{"formula": "In3Sb3Se4Te5", "sg": "Cm", "xc": "PBE+D3(BJ)", "average volume per atom [A^3/atom]": 28.6}
{"formula": "trigonal WNbS₂Te₂", "sg": "P3m1, No. 156", "xc": "PBE+D3(BJ)", "average volume per atom [A^3/atom]": 21.3}
{"formula": "CoBr2", "sg": "C2/m", "xc": "rev-vdW-DF2", "average volume per atom [A^3/atom]": 23.4}
{"formula": "corundum-type gallium oxide", "xc": "GFN1-xTB (tight binding)", "average volume per atom [A^3/atom]": 10.4, "measured": "Ga2O3 (C2/m): volume = 10.44 Å³/atom (273 K, diffraction)"}
{"formula": "TaNb5N6", "sg": "C2/m", "xc": "DFT-LDA", "average volume per atom [A^3/atom]": 10.5}
{"formula": "TaSiC2", "sg": "P3m1", "xc": "DFT (PBEsol)", "average volume per atom [A^3/atom]": 11.7}
{"formula": "monoclinic AlIn₂PAs₂", "sg": "Cm, No. 8", "case": "under an applied pressure of 1.5 GPa", "xc": "PET-OMat-S (machine-learned potential)", "average volume per atom [A^3/atom]": 25.7}
{"formula": "rhombohedral VCrLa₂O₆", "sg": "R-3, No. 148", "xc": "MACE-MPA-0 (machine-learned potential)", "remark": "not the ground state", "average volume per atom [A^3/atom]": 12.4}
{"formula": "monoclinic AlBP₂", "sg": "Pm, No. 6", "case": "under uniaxial strain of +1% in the [001] direction", "xc": "CHGNet 0.3.0 (machine-learned potential)", "average volume per atom [A^3/atom]": 15.7}
{"formula": "sulvanite-type copper niobium sulfide", "xc": "DFT (PBE)", "average volume per atom [A^3/atom]": 21.3, "measured": "volume = 20.80 Å³/atom (294 K, diffraction)"}
{"formula": "rhombohedral ordered NaLiTe₀.₅Se₀.₅", "sg": "R3m, No. 160", "xc": "DFT-LDA", "average volume per atom [A^3/atom]": 23.8}
{"formula": "pilsenite (Bi₄Te₃)", "case": "(0001) plane strained biaxially by +3%", "xc": "GFN1-xTB (tight binding)", "average volume per atom [A^3/atom]": 31.9, "measured": "unstrained Bi4Te3 (R-3m): volume = 34.22 Å³/atom (diffraction)"}
{"formula": "B5AlN6", "sg": "R3", "xc": "DFT (PBE)", "average volume per atom [A^3/atom]": 6.7}
{"formula": "Fe9Pt2Pd", "sg": "P4/mmm", "xc": "EAM (force field)", "average volume per atom [A^3/atom]": 12.2}
{"formula": "orthorhombic FeHfGe₂", "sg": "Immm, No. 71", "xc": "DFT (PBE)", "average volume per atom [A^3/atom]": 15.4}
{"formula": "GeZnO2", "sg": "P4/nmm", "xc": "rev-vdW-DF2", "average volume per atom [A^3/atom]": 15.0}
{"formula": "trigonal Sn₃STe₂", "sg": "P-3m1, No. 164", "case": "under uniaxial strain of +1% in the [0001] direction", "xc": "DFT (PBE)", "average volume per atom [A^3/atom]": 30.1}
{"formula": "rhombohedral Sn₃ZrS₈", "sg": "R-3m, No. 166", "case": "under uniaxial strain of +2.4% in the [0001] direction", "xc": "DFT (PBEsol)", "average volume per atom [A^3/atom]": 23.5}
{"formula": "orthorhombic InNbO₄ (indium niobate)", "sg": "Cmmm, No. 65", "xc": "MACE-MPA-0 (machine-learned potential)", "average volume per atom [A^3/atom]": 13.0, "measured": "InNbO4 (P2/c): volume = 11.96 Å³/atom (diffraction)"}
{"formula": "delafossite CuLaO₂", "sg": "R-3m, No. 166", "case": "(0001) plane strained biaxially by +0.75%", "xc": "r2SCAN meta-GGA", "average volume per atom [A^3/atom]": 18.3, "measured": "unstrained CuLaO2 (R-3m): volume = 18.10 Å³/atom (diffraction)"}
{"formula": "orthorhombic ordered ScTa₀.₅Nb₀.₅Ag₂", "sg": "Pmm2, No. 25", "xc": "DFT (PBEsol)", "average volume per atom [A^3/atom]": 17.7}
{"formula": "hexagonal ZnSe (zinc selenide)", "sg": "P6₄22, No. 181", "xc": "PET-MAD-S 1.6 (machine-learned potential)", "average volume per atom [A^3/atom]": 20.6, "measured": "ZnSe (F-43m): volume = 22.76 Å³/atom (diffraction)"}
{"formula": "DyFe2Al", "sg": "P-3m1", "xc": "DFT (PBE)", "average volume per atom [A^3/atom]": 16.4}
{"formula": "paraelectric lithium niobate", "xc": "DFT (PBE)", "average volume per atom [A^3/atom]": 10.8, "measured": "volume = 10.29 Å³/atom (diffraction)"}